Simulation summary

Formula & Symmetry & System & Method & Remark & Result & observed \\
\hline
Sc$_2$BiO$_4$Br & P4/mmm, No. 123 & (101) face, thickness t = 7.2 Å & DFT-r2SCAN & - & calculated direct band gap 3.401 eV & - \\
Co$_2$RhIr & Pmm2, No. 25 & - & DFT-PBE & doubtful & net magnetization 0.94 μ_B/atom & - \\
CaBe2Ge2 & P4/nmm & (100) surface, 3.9 Å film & WC & doubtful & density of electronic states g(E) within roughly 0.2 eV on either side of the Fermi level 0.371 states/eV per atom & - \\
Na$_2$O & Fm$\bar{3}$m, No. 225 & - & PBEsol+D3(BJ) & - & volume per atom 13.4 Å3/atom & volume 14.25 Å³/atom (diffraction) \\